{"compound": "Ni2Mn3Cr", "space_group": "Amm2", "system": "at 8 GPa", "method": "DFT (PBEsol)", "atomic volume [A^3/atom]": 10.1}
{"compound": "CoCaSb2", "space_group": "P4/nmm", "system": "at 6 GPa", "method": "DFT-LDA", "atomic volume [A^3/atom]": 20.1}
{"compound": "C7H8N4Te", "space_group": "P2_1", "method": "r2SCAN+D3(BJ)", "atomic volume [A^3/atom]": 11.0}
{"compound": "Hf3N4", "space_group": "Pnma", "measured": "Hf3N4 (I-43d): volume 10.75 Å³/atom (diffraction)", "method": "DFT (PBEsol)", "atomic volume [A^3/atom]": 11.9}
{"compound": "AgZnTe2", "space_group": "I-42d", "method": "r2SCAN meta-GGA", "atomic volume [A^3/atom]": 29.7}
{"compound": "Al2Ba2O5", "space_group": "P4/mmm", "system": "at 20 GPa", "method": "r2SCAN meta-GGA", "atomic volume [A^3/atom]": 11.9}
{"compound": "Pt4GeTe5", "space_group": "R-3m", "method": "HSE06 hybrid DFT", "atomic volume [A^3/atom]": 21.7}
{"compound": "Cd3SSeTe", "space_group": "Imm2", "method": "r2SCAN meta-GGA", "atomic volume [A^3/atom]": 23.8}
{"compound": "Al5Cu3Pt2", "space_group": "P4/mmm", "method": "r2SCAN meta-GGA", "atomic volume [A^3/atom]": 13.6}
{"compound": "Ba4AsS3", "space_group": "Pm-3m", "system": "+3.6% biaxial strain in the (111) plane", "method": "DFT (PBEsol)", "atomic volume [A^3/atom]": 33.6}
{"compound": "Zn4SiGe3O12", "space_group": "Cm", "system": "+3% biaxial strain in the (010) plane", "method": "DFT (PBEsol)", "atomic volume [A^3/atom]": 13.9}
{"compound": "SnSr2O4", "space_group": "P4_2/ncm", "method": "rigid-ion Morse (force field)", "remark": "doubtful", "atomic volume [A^3/atom]": 15.0}
{"compound": "MnPd4Ni", "space_group": "P-1", "method": "MACE-MPA-0 (machine-learned potential)", "atomic volume [A^3/atom]": 14.7}
{"compound": "Ga8Mn3Hf", "space_group": "P3m1", "system": "at 1.5 GPa", "method": "r2SCAN meta-GGA", "atomic volume [A^3/atom]": 15.9}
{"compound": "In3GaAs2Sb2", "space_group": "Pmm2", "system": "-1% uniaxial strain along [010]", "method": "DFT (PBEsol)", "atomic volume [A^3/atom]": 29.6}
{"compound": "MoW4Ta5", "space_group": "P4/mmm", "system": "+1.5% uniaxial strain along [110]", "method": "PET-MAD-S 1.6 (machine-learned potential)", "atomic volume [A^3/atom]": 16.9}